Compound & Symmetry & Case & Functional & Remark & Result & measured \\
\hline
TiPdP & P-62m & - & DFT-r2SCAN & - & cell volume per atom 14 Å³/atom & - \\
CdCl3Fr & Pm-3m, #221 & - & DFT-PBEsol & - & VRH shear modulus G 16.74 GPa; Young's modulus E in the Hill approximation 43.50 GPa; C11 64.11 GPa; C12 22.04 GPa; C44 14.36 GPa & - \\
NaPZn & P-6m2, #187 & - & PET-OMAD-S (machine-learned potential) & - & C44 8.73 GPa; Poisson's ratio (Hill) 0.270 & - \\
AlB2P3 & P3m1, #156 & at 12 gigapascals & DFT-HSE06 & - & calculated electronic band gap 0.2 eV & - \\
CaCuPd & Imma, #74 & - & r2SCAN+rVV10+SOC & - & cell volume per atom 17 Å³/atom & - \\
LiSb4Y2 & P-4m2, #115 & - & PET-OMAD-S (machine-learned potential) & - & cell volume per atom 25 Å³/atom & - \\
Ba2CaCuSr & P4/mmm, #123 & - & DFT-PBEsol & - & minimum optical phonon frequency ω_min at the Γ point (imaginary modes negative) 42.35 cm^-1; 300 K lattice-scattering resistivity in the basal plane 48.65 μΩ cm; phonon-limited electrical resistivity ρc at 300 K 47.59 μΩ cm; electron-phonon coupling constant λ 0.243; conduction-electron mean free path at 300 K 8.068 nm & - \\
cristobalite-type BAsO4 & I-4 & +2.4% biaxial strain in the (110) plane & GW (G0W0@r2SCAN) & - & calculated electronic band gap 7.9 eV & - \\
Al2AsBP2 & I-4m2, #119 & - & DFT-PBEsol & - & calculated electronic band gap 0.6 eV & - \\
Sr2GeN2F2 & P-3m1 & - & DFT-PBEsol & - & VRH shear modulus G 12.65 GPa; Young's modulus E in the Hill approximation 35.52 GPa; C11 86.81 GPa; C12 37.74 GPa; C13 47.28 GPa & - \\
Mg2PbSiAs4 & I-4 & - & DFT-r2SCAN & doubtful & low-frequency dielectric constant 15 & - \\
PtV & Pm-3m, #221 & - & PET-OMat-S (machine-learned potential) & - & enthalpy of formation -0.2 eV per atom & - \\
ordered BaPdSi0.5Ge2.5 & Amm2, #38 & strained +3.6% in shear between [010] and [100] & optB88-vdW & doubtful & strain energy 1.872 meV per atom & - \\
KScTe2 & R-3m, #166 & - & SevenNet-0+D3(BJ) (machine-learned potential) & - & minimum optical phonon frequency ω_min at the Γ point (imaginary modes negative) 77.36 cm^-1 & - \\
LiO8 & Cm, #8 & at 1.5 gigapascals & DFT-HSE06 & doubtful: it relaxed to a cell whose proportions differ from the given one's by over 8% & calculated electronic band gap 0.0 eV & - \\
AsGeNa & P3m1, #156 & - & PBEsol+D3 & - & enthalpy of formation -0.3 eV per atom & - \\
Se3SiSn & P21/c, #14 & - & GW (G0W0@r2SCAN) & - & calculated electronic band gap 2.4 eV & - \\
Cu2CdGeS2Se2 & Fmm2 & - & HISS & - & cell volume per atom 21 Å³/atom & - \\
Al2In4P3Sb3 & P3m1, #156 & under uniaxial strain of +1.6% in the [11-20] direction & DFT-PBEsol & - & strain energy 1.398 meV per atom; axial stress under uniaxial loading (tensile positive) 1.092 GPa & - \\
ordered Cd0.8Hg0.2S & I-4, #82 & - & DFT-r2SCAN & - & electron band mass 0.13 m_0 & - \\
ZrRhPtAu & Pmmm & - & DFT-HSE06 & without LO-TO splitting & top zone-centre optical mode 191 cm^-1 & - \\
MgRh6Si4 & P-6m2, #187 & - & vdW-DF-cx & - & DOS within ~0.4 eV of EF 0.386 states/eV per atom & - \\
AgHfPt2 & I4/mmm, #139 & - & DFT-HSE06 & - & Debye characteristic temperature from elastic data 296.8 K & - \\
AlO2V & R-3m, #166 & - & DFT-HSE06 & doubtful: the cells may be in different spin or electronic states, so their differences needn't come from the stated change & minimum optical phonon frequency ω_min at the Γ point (imaginary modes negative) 181.3 cm^-1 & - \\
CaGa4Mg2 & I4/mmm, #139 & - & PET-MAD-S 1.6 (machine-learned potential) & - & enthalpy of formation -0.3 eV per atom & - \\
Li2Sr2PBi & P-6m2 & - & DFT-r2SCAN & - & enthalpy of formation -1.0 eV per atom & - \\
CuMgO4Zn2 & Pmm2, #25 & - & rVV10+SOC & - & largest single-site spin moment (m_max) 0.587 μ_B; largest absolute orbital contribution to an atom's magnetic moment 0.093 μ_B & - \\
TaTi5Rh2 & P-4m2 & - & DFT-HSE06 & - & DOS within ~0.2 eV of EF 0.934 states/eV per atom & - \\
H2KN & P21/m, #11 & - & DFT-PBEsol & - & cell volume per atom 13 Å³/atom & volume 13.86 Å³/atom (diffraction) \\
Li2SSe3SiSr & Cm, #8 & - & DFT-r2SCAN & - & mh* (harmonic average over directions) 0.690 m_0 & - \\
K2NiF4-type C2S & - & - & WC & without LO-TO splitting & top zone-centre optical mode 756 cm^-1 & - \\
AuRbS2 & P4/mbm, #127 & - & PET-MAD-S 1.6+D3(BJ) (machine-learned potential) & - & VRH shear modulus G 16.79 GPa; Young's modulus E in the Hill approximation 42.74 GPa; C11 46.18 GPa; C12 13.86 GPa; C13 15.32 GPa; C33 128.0 GPa & - \\